Computed values

Crystal	Space group	Case	Method	Remark	Result	experimental value
Al5B2N7	R3m, no. 160	-	LDA	-	CBM effective mass 0.38 m_e	-
MgCu2-type Al2Sr	Fd-3m, no. 227	-	r²SCAN	-	D(E) averaged from about 0.2 eV below to about 0.2 eV above EF 0.472 states/eV per atom	-
HfSSe3Sn	P3m1, no. 156	at 3 gigapascals	PBE+D3(BJ)	-	lowest Γ-point phonon frequency excluding acoustic modes (imaginary reported as negative) 33.01 cm-1	-
NbZrCN	R3m	-	PBE	-	D(E) averaged from about 0.2 eV below to about 0.2 eV above EF 0.339 states/eV per atom; Fermi velocity averaged over the Fermi surface 6.496 10⁵ m/s	-
cubic AlN	F-43m, no. 216	biaxially strained by -1.6% in the (110) plane	PBE	without LO-TO splitting	highest phonon wavenumber at q = 0 (without LO–TO splitting) 668 cm-1	AlN (F-43m): highest zone-centre phonon = 646 cm⁻¹ (film, infrared spectroscopic ellipsometry)
scandium bismuth aluminum oxide Sc2BiAlO6	R3, no. 146	-	revPBE	-	CBM effective mass 0.89 m_e	-
CsCl-type BrCs	Pm-3m, no. 221	-	r²SCAN	-	mean atomic volume 40.5 Å³/atom	-
zinc blende CHf	-	-	HSE06@PBE	doubtful: the step to a band edge, which was taken from another method's bands, may not hold here	computed energy gap 1.00 eV	-
Co4HfZrSi4	C2/m	+3% uniaxial strain along [100]	PBE	-	D(E) averaged from about 0.2 eV below to about 0.2 eV above EF 0.493 states/eV per atom; ΔE vs. the undeformed cell 9.646 meV/atom; applied uniaxial stress (σ > 0 for tension) 7.702 GPa	-
In2AlP2As	P3m1	-	r2SCAN+D4	-	hole effective mass mh* harmonically averaged over directions 0.198 m_e	-
Fe-Ni compound Fe7Ni	Im-3m, no. 229	biaxially strained by +0.8% in the (111) plane	EAM (force field)	-	ΔE vs. the undeformed cell 1.933 meV/atom; direction-averaged in-plane stress σip (positive for tension) 3.328 GPa	-
Hf2TiSiO8	I-4m2	-	PBEsol+U	-	computed energy gap 3.97 eV	-
Pb7S4Se3	R-3m, no. 166	R-3m ordered phase, 14% dissimilar pairs	PBEsol	-	computed minimum direct band gap 0.166 eV	-
2H-SnS2	P-3m1	+3.6% shear strain between [1-100] and [0001]	vdW-DF-cx	without LO-TO splitting	highest phonon wavenumber at q = 0 (without LO–TO splitting) 330 cm-1	unstrained SnS2 (P-3m1): highest zone-centre phonon = 339 cm⁻¹ (single crystal, room-temperature far-infrared reflectivity)
BIn4P5	Cm, no. 8	biaxially strained by -2% in the (001) plane	r²SCAN	-	mean atomic volume 21.8 Å³/atom	-
molybdenum oxide MoO2	-	two-dimensional (2D) nanosheet	PBEsol	-	mean nearest-neighbour (NN) spacing 2.021 angstrom; distance between the outermost atomic planes 2.434 angstrom; length of lattice vector a 2.795 angstrom; mean distance d_avg of the 6 nearest atoms from the Mo site 2.021 angstrom	-
lanthanum yttrium scandium oxide LaYSc2O6	Cm, no. 8	[100] axis strained uniaxially by +0.75%	LDA	-	computed minimum direct band gap 3.340 eV	-
LaCu2	P6/mmm	at 6 GPa	PBEsol	-	relative volume change -7.091 %	-
murashkoite (FeP)	-	-3% (010) biaxial strain, out-of-plane dimension fixed	PBEsol	-	largest local spin magnetic moment μ_spin 0.559 Bohr magnetons	unstrained FeP (orthorhombic MnP-type, Pnma): ordered moment = 0.4 μB (for Fe, neutron powder diffraction)
CSiTi2	R-3m, no. 166	biaxially strained by +1.6% in the (0001) plane	PBEsol	-	ε⊥ (normal to the (0001) plane) -1.073 %	-
ordered Sn0.2Si0.8C	I-4m2, no. 119	biaxially strained by +1.5% in the (001) plane	GW (G0W0@PBE)	-	computed energy gap 1.88 eV	-
indium gallium zinc oxide InGaZnO4	R3m, no. 160	-	PBE	-	mean atomic volume 12.2 Å³/atom	-
ordered PtS0.25SeTe0.75	P3m1, no. 156	biaxially strained by +1.5% in the (0001) plane	PBE+D3(BJ)	-	length of lattice vector a 3.918 angstrom; c lattice constant 19.07 angstrom; volumetric mass density 9.897 g/cc; mean nearest-neighbour (NN) spacing 2.591 angstrom; shortest Te–neighbor distance in the first coordination shell 2.643 angstrom; longest center-to-vertex distance in the Te coordination polyhedron 2.679 angstrom	-
copper gallium tungsten oxide CuGaW2O8	P2, no. 3	-	PBEsol	-	computed energy gap 0.60 eV	-